Calculated properties

Within r2SCAN+rVV10, hafnium silicate (I4₁/amd) is found to have a shear modulus of 116 GPa and a Young's modulus of 299 GPa. In the lab, it shows a Young's modulus of 297 GPa (powder, nanoindentation).